DFT results

Calculations on tetragonal Nb1 O6 Sc1 Sr2 (P4/mmm) with DFT (PBE) yield a computed minimum direct band gap of 0.959 eV.

With LAK, we obtain for tetragonal Lu1 Nb1 O4 (P-4m2) a computed minimum direct band gap of 2.689 eV.

Calculations on cubic SrTiO3 (-3% (001) biaxial strain) with GW (G0W0 from PBE) yield a computed minimum direct band gap of 3.652 eV. Experiment gives unstrained SrTiO3 (cubic perovskite, Pm-3m) a smallest direct gap of 3.75 eV.

With GW (G0W0 from PBE), we obtain for hexagonal S1 Se1 Sn1 (P63mc) (-0.8% (0001) biaxial strain) a computed minimum direct band gap of 1.494 eV.

Calculations on tetragonal O3 Pb1 Sn1 (P4mm) with vdW-DF-cx yield a computed minimum direct band gap of 1.542 eV. In experiments on O3 Pb1 Sn1 (Fd-3m), the band gap is 2.8 eV (powder, UV-vis diffuse reflectance).

With DFT-LDA, we obtain for monoclinic ordered Ga0.5Al0.5Sb (Cm) (+1.6% axial strain in the [001] direction) a computed minimum direct band gap of 0.290 eV.

Calculations on hexagonal Cl3 Y1 (P63/m) with DFT (PBEsol) yield a computed minimum direct band gap of 3.986 eV.

Calculations on monoclinic Al6 N5 P1 (Cm) with HSEsol yield a computed minimum direct band gap of 1.641 eV.

Calculations on tetragonal F4 Pb1 Sr1 (P4/mmm) (fixed SrCaF4 cell) with HSE06 hybrid DFT yield a computed minimum direct band gap of 6.404 eV.

Calculations on TeBr2 (P42/mnm) with HSE06@PBE yield a computed minimum direct band gap of 1.546 eV.

With HSE06 hybrid DFT, we obtain for trigonal ordered AlP0.5As0.5 (P3m1) a computed minimum direct band gap of 2.686 eV.

With HSE06@PBE, we obtain for tetragonal Ag2 S4 Sn1 Zn1 (I-42m) (-0.75% (110) biaxial strain) a computed minimum direct band gap of 1.207 eV.

Calculations on wurtzite AlSb with GW (G0W0 from PBE) yield a computed minimum direct band gap of 1.580 eV. Experimentally, AlSb (phase not stated) has a smallest direct gap of 2.3 eV (298 K, at zone centre).

Calculations on spinel Si3N4 with DFT-LDA yield a computed minimum direct band gap of 3.350 eV. As measured, it has a band gap of 4.8 eV (c (cubic)).

With DFT-LDA, we obtain for PbAl2TiO6 (R32) a computed minimum direct band gap of 1.248 eV.

With HSE06 hybrid DFT, we obtain for a two-dimensional crystal of Bi2 Ge1 S1 Te3 a computed minimum direct band gap of 0.719 eV.

With HSE06@PBE, we obtain for monoclinic ordered Sn0.5Ge0.5Si2N4 (Pm) a computed minimum direct band gap of 4.146 eV.

Calculations on monoclinic ordered Sn0.2Ge0.8Te (Cm) (+2.4% (001) biaxial strain) with AM05 yield a computed minimum direct band gap of 0.501 eV.

Calculations on orthorhombic Pb1 S1 (Cmcm) with vdW-DF2 yield a computed minimum direct band gap of 1.256 eV. In experiments on Pb1 S1 (rocksalt, Fm-3m), the smallest direct gap is 0.41 eV (300 K, direct).

With r2SCAN meta-GGA, we obtain for cubic Rb3Bi (Fm-3m) a computed minimum direct band gap of 0.676 eV.

With GFN1-xTB (tight binding), we obtain for trigonal ordered MoS0.5Se1.5 (P3m1) (+2% biaxial strain in (0001), no Poisson relaxation) (remark: doubtful: it relaxed to a cell whose proportions differ from the given one's by over 8%) a computed minimum direct band gap of 0.745 eV.

With r2SCAN meta-GGA, we obtain for CuAu-ordered In0.5Ga0.5P (P-4m2) a computed minimum direct band gap of 1.339 eV. Experimentally, In0.5Ga0.5P (alloy, F-43m) has a band gap of 1.9 eV (298 K, direct, random alloy (disordered Ga/In)).

Calculations on tetragonal ordered In0.125Ga0.625Sc0.25N (P-42m) (+2% axial strain in the [001] direction) with DFT (PBE) yield a computed minimum direct band gap of 2.023 eV.

Calculations on monoclinic Al2 As1 B1 N4 (Pm) with PBEsol0 yield a computed minimum direct band gap of 4.082 eV.

Calculations on orthorhombic ordered Ga0.75Al0.25As (Pmm2) (+1% (100) biaxial strain) with HSE06@PBE yield a computed minimum direct band gap of 1.392 eV. In the lab, Ga0.75Al0.25As (alloy, F-43m) shows a band gap of 1.81 eV (film, 300 K, direct, reflectivity).

With DFT-LDA, we obtain for rock-salt RbH (Fm-3m) (-1% (001) biaxial strain) a computed minimum direct band gap of 2.471 eV. In the lab, unstrained RbH (Fm-3m) shows a band gap of 4.91 eV (powder, optical transmission).

With GW (G0W0 from PBE), we obtain for monoclinic Al1 In2 N4 Y1 (Pm) a computed minimum direct band gap of 1.262 eV.

With HSE03, we obtain for a two-dimensional crystal of ordered PbS0.5Se0.5 a computed minimum direct band gap of 1.834 eV.

With HSE06@PBE, we obtain for monoclinic As1 Ga3 O12 P2 (C2) a computed minimum direct band gap of 5.920 eV.

Calculations on tetragonal O2 Pt1 Zn1 (P4/nmm) (-2.25% (001) biaxial strain) with HSE06@PBE yield a computed minimum direct band gap of 2.282 eV.

With GW (G0W0 from PBE), we obtain for B3 ZnO a computed minimum direct band gap of 1.745 eV. Measurements on ZnO (F-43m) find a band gap of 3.27 eV (zinc blende).

Calculations on trigonal Cd1 Pb1 Se2 (P3m1) with GLLB-SC yield a computed minimum direct band gap of 2.562 eV.